Within mBJ, MgCdZn2O4 in P3m1 (+1.5% biaxial strain in the (0001) plane) is found to have a theoretical minimum vertical band gap of 1.897 eV.

Within PW91, PbZrO3 in P4mm (+2% biaxial strain in the (001) plane) is found to have a theoretical minimum vertical band gap of 2.539 eV.

Within GW (G0W0 from PBEsol), ordered GaSe0.5S0.5 in P-6m2 is found to have a theoretical minimum vertical band gap of 1.953 eV.

ordered Mg0.8Zn0.2O in I4/m was studied in GGA-PBEsol, where its theoretical minimum vertical band gap equals 3.585 eV.

Sc2GaN3 in P-3m1 was studied in SCAN, where its theoretical minimum vertical band gap equals 2.479 eV.

Measurements on BP (F-43m) find a smallest direct gap of 4.25 eV (film, photo- and electroreflectance). wurtzite BP was studied in GW (G0W0 from PBEsol), where its theoretical minimum vertical band gap equals 3.590 eV.

When KF (Fm-3m) is measured, the band gap is 11.0 eV. KF in Fm-3m was studied in PBE0, where its theoretical minimum vertical band gap equals 9.022 eV.

Within HSE06@PBE, alpha-CdSO4 is found to have a theoretical minimum vertical band gap of 5.098 eV.

ordered Mg0.25Cd0.5Zn0.25O in P3m1 was studied in RPBE+D3(BJ), where its theoretical minimum vertical band gap equals 0.248 eV.

Ga6P4SbAs in Cm was studied in GGA-PBEsol, where its theoretical minimum vertical band gap equals 0.735 eV.

As measured, ScN (rock-salt, Fm-3m) has a smallest direct gap of 2.1 eV. Within GGA-PBEsol, h-ScN in P63/mmc is found to have a theoretical minimum vertical band gap of 1.055 eV.

In the lab, Sb2SeTe2 (alloy, R-3m) shows a band gap of 0.24 eV (300 K, infrared transmission). Within HSE, Sb2SeTe2 in R3m is found to have a theoretical minimum vertical band gap of 0.338 eV.

Within DFT-LDA, MoCr2Si6 in C222 (+1% biaxial strain in the (001) plane) is found to have a theoretical minimum vertical band gap of 0.304 eV.

Within HSE06@PBE, ordered In0.25Ga0.75Se0.5S0.5 in P3m1 (+3% biaxial strain in the (0001) plane, other dimensions held) is found to have a theoretical minimum vertical band gap of 1.119 eV.

Within PW91, MgAl2O4 in Fd-3m (on the lattice of MgGa2O4) is found to have a theoretical minimum vertical band gap of 4.254 eV.

A two-dimensional (2D) nanosheet of As2Se3 was studied in PBE0@PBE, where its theoretical minimum vertical band gap equals 1.945 eV.